Computed values

Compound	Space group	System	Method	Calculated minimum direct energy gap [eV]	E(ε) − E(0) [meV per atom]	Mean in-plane stress σ∥ (positive = tensile) [GPa]	experiment
tetragonal Pb4Ga4GeS12	P-42_1c, #114	+3.6% biaxial strain in the (001) plane	HSE06	3.393	10.43	1.760	unstrained Pb4Ga4GeS12 (P-421c): band gap 2.28 eV (optical absorption edge)